Simulation summary

| Crystal | Space group | System | Method | Remark | Cell volume per atom [Å^3/atom] | experiment |
|---|---|---|---|---|---|---|
| As₆Ga₇P | #160 | - | DFT (PBE) | - | 23.3 | - |
| C₂Ge₂PbSi₃ | #156 | - | GFN1-xTB (tight binding) | - | 17.3 | - |
| Ga₆In₂S₃Se₅ | #156 | under biaxial strain of -0.75% in the (0001) plane | PBE+D3(BJ) | - | 24.1 | - |
| tetragonal Si₂W | - | uniaxial strain ε = -3.6% along [001] | PET-MAD-S 1.6 (machine-learned potential) | - | 13.0 | unstrained Si2W (I4/mmm): volume 13.48 Å³/atom (diffraction) |
| C₂GeSi₂ | #160 | under 0.5 GPa | GFN1-xTB (tight binding) | doubtful: it relaxed to a cell whose proportions differ from the given one's by over 8% | 13.9 | - |
| AsCa₃O₇P | #107 | - | PBE+D3(BJ) | - | 12.0 | - |
| MoN₂Ta | #164 | - | DFT (PBE) | - | 10.5 | - |
| STaTe | #187 | - | PBE+D3(BJ) | - | 21.5 | - |
| TiZr2NbSi4 | Pmm2 | - | MACE-MPA-0 (machine-learned potential) | - | 16.7 | - |
| C₄Si₃Zr | #156 | - | DFT (PBEsol) | - | 11.7 | - |
| CoFeNiPt | #47 | under biaxial strain of -0.8% in the (010) plane | EAM (force field) | - | 11.7 | - |
| monoclinic CsHO₄S | - | uniaxial strain ε = -2.4% along [100] | SevenNet-0 (machine-learned potential) | - | 17.3 | unstrained CsHO4S (P21/c): volume 16.35 Å³/atom (diffraction) |
| hcp Ag | P63/mmc | -1.2% biaxial strain in the (0001) plane | DFT (PBE) | - | 17.6 | unstrained Ag (P63/mmc): volume 17.81 Å³/atom (diffraction) |
| GeO₃Zn₂ | #156 | - | MACE-MPA-0 (machine-learned potential) | - | 14.0 | - |
| GeSi₄Sn | #44 | - | GFN1-xTB (tight binding) | - | 23.9 | - |
| InAlPSb | P-4m2 | -1% uniaxial strain along [100] | SevenNet-l3i5 (machine-learned potential) | - | 28.1 | - |
| Rb2NaFeSi2 | Ibam | - | DFT (PBE) | - | 35.2 | - |
| Al₂As₅Ga₅P₂ | #160 | uniaxial strain ε = +3% along [11̄00] | PET-MAD-S 1.6+D3(BJ) (machine-learned potential) | - | 22.1 | - |
| willemite-II N₄Si₃ | - | under 2 GPa | SevenNet-l3i5 (machine-learned potential) | - | 9.7 | N4Si3 (P63/m) at ambient pressure: volume 10.42 Å³/atom (diffraction) |
| Pt₄S₃Se₃Te₂ | #6 | uniaxial strain ε = +4.5% along [100] | vdW-DF-C09 | - | 21.1 | - |
| C₄Mo₃Nb₃ | #99 | under biaxial strain of -0.8% in the (001) plane | r2SCAN meta-GGA | - | 12.2 | - |
| SnGeSSe | R3m | - | DFT-LDA | doubtful: it relaxed to a cell whose proportions differ from the given one's by over 8% | 22.1 | - |
| V | Im-3m | at 1.5 GPa | MEAM (force field) | - | 13.8 | V (Im-3m) at ambient pressure: volume 13.94 Å³/atom (diffraction) |
| Cr | #225 | - | PET-OMat-S (machine-learned potential) | - | 11.8 | volume 12.46 Å³/atom (diffraction) |
| MgFeCr4O8 | Imm2 | -1.5% uniaxial strain along [100] | DFT (PBE) | - | 10.5 | - |
| Hf₂O₈SiSn | #119 | - | DFT (PBE) | - | 12.2 | - |
| NiSi₄Ti | #13 | under 10 GPa | MACE-MPA-0 (machine-learned potential) | - | 12.2 | - |
| HfPtS₄ | #10 | - | PBE+D3(BJ) | - | 19.7 | - |
| InN₂Sc | #166 | under biaxial strain of -3.6% in the (0001) plane | DFT (PBEsol) | - | 11.2 | - |
| N₂ScTa | #194 | - | DFT (PBEsol) | - | 10.6 | - |
| Co₃NiSi₈ | #65 | uniaxial strain ε = +1% along [100] | DFT (PBE) | - | 12.9 | - |
| AlGa₅P₆ | #156 | uniaxial strain ε = +0.5% along [11̄00] | MACE-MPA-0 (machine-learned potential) | - | 21.0 | - |